DFT results

vanadia (P2<sub>1</sub>/c), two-dimensional crystal, 1 layer by rVV10 (remark: doubtful) => hole effective mass (harmonic mean over directions) 6.022 m0
barium tungstate (C2/c), vanadium on the tungsten site, 1 in 4 by PBEsol (remark: doubtful: it relaxed to a cell whose proportions differ from the given one's by over 8%) => total magnetic moment per cell 1 μ_B, largest on-site spin moment 0.198 μ_B
Ca2In8Sn (Cmmm), Ga substituting for In (site 3 of 3), 1 in 24 by LDA => electronic DOS in a window of about ±0.4 eV centered on the Fermi energy 0.502 states/eV per atom
Ru<sub>2</sub>SrO<sub>6</sub> (11-20) (P-31m), 5.2 Å film by PBEsol => specific surface energy 0.74 J m⁻²
Zr<sub>2</sub>Ge, film, in (101) orientation,, about 10 Å thick by HSE12s (remark: doubtful: this k-mesh is coarse for a metal) => E<sub>vac</sub> − E<sub>F</sub> 3.38 eV
AlNaPo<sub>2</sub> (101) (I4/mcm), 8.0 Å film by mBEEF (remark: doubtful: it includes the strain energy of another functional's geometry) => specific surface energy 0.38 J m⁻²
HfTiS2Se2 (Pm), sheet, 1 layer by rev-vdW-DF2 => ΔH<sub>f</sub> -1.33 eV atom⁻¹
InCuSTe (Cc) by HSE06 => minimum atomic pair distance r<sub>min</sub> 2.332 Å
monoclinic Pt<sub>3</sub>Si by TM => electronic DOS in a window of about ±0.4 eV centered on the Fermi energy 0.327 states/eV per atom
VMg<sub>6</sub>CaO<sub>8</sub> (P4/mmm), neutral vanadium antisite on the magnesium site (site 2 of 3), 32-atom cell by r²SCAN => theoretical largest gap near E<sub>F</sub> 1.111 eV, theoretical HOMO-LUMO gap 1.111 eV
Sc11Ti2Cu13O26 (P-1), close pair by MACE-MPA-0+D3(BJ) (machine-learned potential) (remark: doubtful: the cells may differ in a second way, such as a distortion that only some of them made, so their differences needn't come from the stated change) => energy change ΔE on forming the pair from isolated defects 0.384 eV
Rh<sub>5</sub>Ge<sub>3</sub>, film, in (100) orientation,, about 14 Å thick, with Pt for the outermost Rh by PBEsol => E<sub>vac</sub> − E<sub>F</sub> 4.86 eV
Ni<sub>6</sub>ZrGe<sub>6</sub> (P-31m), gallium on the germanium site (site 2 of 3), 1 in 18 by r²SCAN => electronic DOS in a window of about ±0.4 eV centered on the Fermi energy 0.609 states/eV per atom
Ni<sub>6</sub>Sc<sub>2</sub>Ge (C2/m) by PBEsol => ΔH<sub>f</sub> -0.49 eV atom⁻¹
CdHg7S4Se4 (Pm), neutral Hg vacancy (site 3 of 7), 32-atom cell, from the pure elements by PET-OMat-S (machine-learned potential) => defect formation enthalpy ΔH<sub>f</sub> 1.96 eV
La3Pt2In3 (P-62m), neutral Pt-on-La antisite, 24-atom cell, from the pure elements by HSE06 (remark: doubtful: it includes the strain energy of another functional's geometry) => defect formation enthalpy ΔH<sub>f</sub> 2.18 eV
Ca<sub>3</sub>PCl<sub>3</sub> perovskite by PBEsol => polycrystalline shear modulus in the Voigt-Reuss-Hill approximation 28.81 GPa, Young's modulus (Voigt–Reuss–Hill average) 70.86 GPa, stiffness matrix element C11 103.9 GPa, stiffness matrix element C12 13.55 GPa, stiffness matrix element C44 21.14 GPa, polycrystalline Poisson's ratio ν (Hill average) 0.230
NdSbTe (P4/nmm) by PBEsol => mean atomic volume 28.4 A^3/atom
Zr2Ti2C3 (C2/m), (001) surface, 10.5 Å film by r2SCAN+rVV10 => E<sub>vac</sub> − E<sub>F</sub> 3.48 eV
211 MAX phase AlTa<sub>2</sub>C (10-10), 13.3 Å film by BEEF-vdW => electronic DOS in a window of about ±0.2 eV centered on the Fermi energy 0.474 states/eV per atom
GdInO3 (P63cm), Ba substituting for Gd (site 2 of 2), 1 in 6 by r²SCAN => total magnetic moment per cell 34 μ_B, largest on-site spin moment 6.922 μ_B
AlCuCoTa (F-43m) by OFR2 (remark: doubtful: it includes the strain energy of another functional's geometry) => ΔH<sub>f</sub> -0.29 eV atom⁻¹
LiNbO3-type ZnSnO3 (R3c), Cd substituting for Sn, 1 in 8 by r²SCAN => total magnetic moment per cell 2 μ_B, largest on-site spin moment 0.236 μ_B
lithium metazirconate (010) (Cmmm), 9.5 Å film by SevenNet-0+D3(BJ) (machine-learned potential) => specific surface energy 0.91 J m⁻²
Mo<sub>4</sub>SSe<sub>3</sub>Te<sub>4</sub> (P1), neutral tellurium monovacancy (site 4 of 4), 24-atom cell by r2SCAN+rVV10 => theoretical largest gap near E<sub>F</sub> 0.347 eV, theoretical HOMO-LUMO gap 0.347 eV
Co3AuSn2, (10-10) film, about 11 Å thick (on the ordered crystal's own axes) by mBEEF (remark: doubtful) => E<sub>vac</sub> − E<sub>F</sub> 4.53 eV
NiPt<sub>2</sub> (I4<sub>1</sub>/amd) by vdW-DF-C09 => theoretical energy gap 0.00 eV
FeUBa<sub>3</sub>Se<sub>6</sub> (R-3c), aluminum on the iron site, 1 in 4 by r²SCAN (remark: not the ground state) => electronic DOS in a window of about ±0.4 eV centered on the Fermi energy 0.305 states/eV per atom, spin polarisation in the vicinity of the Fermi level 76.09 %, total magnetic moment per cell 21 μ_B, largest on-site spin moment 3.469 μ_B
In<sub>3</sub>Se<sub>2</sub>S<sub>2</sub> (R3m), neutral indium monovacancy (site 2 of 4), 28-atom cell by PBEsol => electronic DOS in a window of about ±0.4 eV centered on the Fermi energy 0.155 states/eV per atom
Ni<sub>4</sub>Y<sub>2</sub>GeSb<sub>3</sub> (P-4m2), bismuth on the antimony site (4-fold site), 1 in 12 by r2SCAN+SOC (remark: doubtful: it includes the strain energy of another functional's geometry) => energy of substitution 1.16 eV
β-potassium tetrahydroborate by PBEsol => mean atomic volume 11.7 A^3/atom [lab value: volume = 12.01 Å³/atom (diffraction)]
CoNiAl5 (Cm) by SOGGA11 => total magnetic moment per atom 0.06 μ_B/atom